Crystal & Space group & System & measured & Theory & Remark & Result \\
\hline
tetragonal ordered Ta₀.₅Nb₀.₅Co₂Al₃ & I4/mmm & - & - & MACE-MPA-0 (machine-learned potential) & - & S-wave velocity of the polycrystalline material 3.687 km s⁻¹; Debye temperature from elastic wave velocities 517.7 K \\
monoclinic Hg₂C₂P₃N & P2₁ & - & - & r²SCAN+rVV10 & - & directional harmonic mean hole mass ⟨1/mh*⟩⁻¹ 0.417 mₑ; maximum phonon frequency at Γ (simulation cell) 2138 cm^-1 \\
orthorhombic KLiTe & Pnma & - & KLiTe (P4/nmm): volume 30.12 Å³/atom (diffraction) & r2SCAN & - & mean atomic volume 29.1 Å³/atom \\
orthorhombic Ba₂WO₅ & Pnma & - & - & r²SCAN+D3(BJ) & - & mean clamped-ion dielectric constant 4.221; directionally averaged long-wavelength refractive index 2.054 \\
chalcopyrite CuBSe₂ & - & - & - & vdW-DF-cx & without LO-TO splitting & highest-frequency Γ mode without LO–TO splitting 585 cm^-1 \\
rhombohedral CsFeF₆ & R-3m & - & - & HISS & - & mean atomic volume 18.0 Å³/atom \\
hexagonal Mg₃BN₃ & P6₃/mmc & -1.5% uniaxial strain parallel to [1-100] & - & PBEsol & - & calculated band-gap energy 1.28 eV \\
orthorhombic Sc₃W₂Se & Immm & - & - & r2SCAN & without LO-TO splitting & highest-frequency Γ mode without LO–TO splitting 375 cm^-1 \\
tetragonal SrAg₂S₂ & I4₁/amd & - & - & PBEsol & - & B0 44 GPa \\
InGa2BAs4 & R3m & - & - & HSE06 & - & shear modulus (VRH average) 43.70 GPa; aggregate Young's modulus Y (VRH) 109.7 GPa; C11 127.1 GPa; C12 46.31 GPa; C13 38.30 GPa; C33 176.3 GPa \\
tetragonal ZrAu₄Zn₃ & P4/mmm & - & - & r2SCAN & - & density of electronic states g(E) within roughly 0.2 eV on either side of the Fermi level 0.471 states/eV per atom \\
orthorhombic BeCdZn₂Se₄ & Pmm2 & - & - & LDA & doubtful: it includes the strain energy of another functional's geometry & formation energy from the elements -0.63 eV atom⁻¹ \\
tetragonal KGaSiS₄ & I-4 & - & - & PBEsol+SOC & doubtful & CBM effective mass 1.45 mₑ \\
HfTiFe4 & F-43m & - & - & SevenNet-0 (machine-learned potential) & without LO-TO splitting & highest-frequency Γ mode without LO–TO splitting 327 cm^-1 \\
beta-ZrSi & Cmcm & - & - & r2SCAN & - & electron-phonon coupling constant λ 0.168; electronic MFP λe (T = 300 K) 19.06 nm \\
tetragonal AgPN₂ & I-42d & under 12 GPa pressure & - & MS0 & - & mean atomic volume 10.4 Å³/atom \\
V2AlZn5 & C222 & - & - & WC & - & net magnetization 0.61 μB/atom \\
trigonal AlB₃P₂As₂ & P3m1 & - & - & PET-OMat-S (machine-learned potential) & without LO-TO splitting & highest-frequency Γ mode without LO–TO splitting 729 cm^-1 \\
monoclinic Y₂Zn₃Al & Cm & - & - & r2SCAN & - & resistivity ρ at 300 K 37.9 μΩ-cm \\
rhombohedral ordered In₀.₅Ga₂.₅BSb₄ & R3m & -3% [11-20] uniaxial strain, lateral dimensions fixed & - & r2SCAN & - & lowest zone-center optical phonon frequency (negative if imaginary) 24.17 cm^-1 \\
tetragonal SrLa₂S₂H₄ & I4/mmm & - & - & HSE06 & - & calculated direct band gap 2.565 eV \\
tetragonal BaSrCa₂P₂O & I4mm & +0.5% uniaxial strain parallel to [001] & - & r2SCAN & without LO-TO splitting & highest-frequency Γ mode without LO–TO splitting 384 cm^-1 \\
orthorhombic ordered In₀.₄Al₀.₆As₀.₆Sb₀.₄ & Imm2 & - & - & MS2 & - & calculated direct band gap 0.711 eV \\
tetragonal LiSr₂AsO & P4/mmm & - & - & AM05 & - & calculated band-gap energy 0.00 eV \\